r2SCAN+D3(BJ)-ATM run on CsTlO2 in R-3m, -2.25% biaxial strain in the (0001) plane, other dimensions held finished: calculated Eg^dir = 1.817 eV
hybrid DFT (HSE06) run on WSnO5 in Cm (remark: doubtful: it includes the strain energy of another functional's geometry) finished: ΔHf = -1.8 eV atom⁻¹
DFT (PBEsol) run on MoV5 in P-3m1, (0001) biaxial strain, ε = +1.2% finished: volume per atom = 13 A^3/atom
DFT (PBEsol) run on GaBAsSb in Pmm2, under 3 GPa pressure finished: density of states within about 0.2 eV of the Fermi energy = 0.065 states/eV per atom
optPBE-vdW run on MnFe2Rh in I4/mmm (remark: doubtful) finished: volume per atom = 12 A^3/atom
DFT-LDA run on CaO2 (calcium dioxide) in C2/c finished: volume per atom = 12 A^3/atom
DFT (r2SCAN) run on Sr3PbSe4 in Pmmm finished: density ρ = 5.335 g/cc, avg. NN distance rNN = 3.122 Å, lattice parameter a = 4.423 Å, lattice parameter b = 6.246 Å, unit-cell edge length c = 8.854 Å, mean distance between the strontium site and the 6 closest atoms = 3.127 Å
GW (G0W0 from HSE06) run on BN (boron nitride) in Fmm2 finished: calculated Eg^dir = 6.925 eV [experiment: BN (hexagonal (layered), P63/mmc): smallest direct gap = 6.42 eV (film, 300 K, photocurrent excitation spectroscopy)]
DFT (PBEsol) run on V6N2O in P-31m finished: volume per atom = 10 A^3/atom
DFT (PBEsol) run on Al2AgCuSe2Te2 in P1 finished: ΔHf = -0.4 eV atom⁻¹
PET-OMat-S (machine-learned potential) run on LaAu3Ge in Cm finished: lowest optical phonon frequency at Γ (imaginary shown as negative) = 37.64 1/cm
hybrid DFT (HSE06) run on GaPdYMg in F-43m finished: calculated energy band gap = 0.0 eV
DFT (r2SCAN) run on AgAuCdSiS4 in I-4 finished: ΔHf = -0.5 eV atom⁻¹
DFT (r2SCAN) run on Sn2PbSi in I-42d, +1% uniaxial strain along [110] finished: density of states within about 0.2 eV of the Fermi energy = 0.046 states/eV per atom, strain-induced change in total energy = 0.681 meV per atom, uniaxial stress (tension positive) = 0.666 GPa
MACE-MPA-0 (machine-learned potential) run on Al3RhCa2 in R-3m finished: B0 = 73 GPa
DFT (PBEsol) run on AgCu2 in Cmcm finished: resistivity ρ at 300 K = 3 uOhm cm
hybrid DFT (HSE06) run on VRh3 in Pm-3m, -0.75% uniaxial strain along [111] finished: density of states within about 0.2 eV of the Fermi energy = 0.383 states/eV per atom, mean Fermi speed = 6.525 10⁵ m/s, strain-induced change in total energy = 1.262 meV per atom, uniaxial stress (tension positive) = -4.120 GPa
GAM run on OsNbAs in F-43m, same cell size and shape as NbOsSb finished: calculated energy band gap = 0.2 eV
rVV10 run on CuAlTe2 (copper aluminium ditelluride) in Pm (remark: without LO-TO splitting) finished: maximum zone-center phonon frequency (no LO-TO splitting) = 322 1/cm
hybrid DFT (HSE06) run on AuCoSr4 in P4/mmm finished: total magnetic moment per atom = 0.3 μ_B/atom
DFT (PBEsol) run on SnAlAgS4 in I-4, +1.6% (001) biaxial strain, out-of-plane dimension fixed finished: calculated Eg^dir = 1.581 eV
rMGGAC run on Al4PAs2Sb in I-42m finished: electron effective mass m* = 0.31 mₑ
optB88-vdW run on Al3P2As in Imm2 finished: ΔHf = -0.7 eV atom⁻¹
hybrid DFT (HSE06) run on Sc3Sb2 in R-3m finished: volume per atom = 26 A^3/atom
BEEF-vdW run on Pt3P2 in P-4m2, on the lattice of Rh3P2 finished: density of states within about 0.2 eV of the Fermi energy = 0.574 states/eV per atom
MACE-MPA-0 (machine-learned potential) run on K2InGaH4 in Amm2 finished: transverse acoustic velocity vT in polycrystalline form = 1.905 km s⁻¹, Debye temperature (elastic) = 229.9 K
EV93 run on GaInTe2S in Cm finished: electron effective mass m* = 0.20 mₑ
rev-vdW-DF2 run on cubic zirconium(IV) carbide, +2% [111] uniaxial strain finished: density of states within about 0.2 eV of the Fermi energy = 0.154 states/eV per atom, mean Fermi speed = 5.315 10⁵ m/s, strain-induced change in total energy = 5.987 meV per atom, uniaxial stress (tension positive) = 7.553 GPa
PET-OMat-S (machine-learned potential) run on La2Ir3Ge in R-3m finished: VRH shear modulus G = 37.20 GPa, E_Hill = 102.9 GPa, C11 = 235.2 GPa, C12 = 85.90 GPa, C13 = 108.1 GPa, C33 = 241.4 GPa
DD-PBE0 run on NaBr in P42/mnm finished: calculated energy band gap = 7.7 eV [experiment: NaBr (Fm-3m): band gap = 7.4 eV]
PET-OMat-S (machine-learned potential) run on CuTiGe in I4/mmm finished: B0 = 129 GPa
mTASK run on ZnAuCsTe2 in Cmme finished: hole effective mass (harmonic mean over directions) = 0.620 mₑ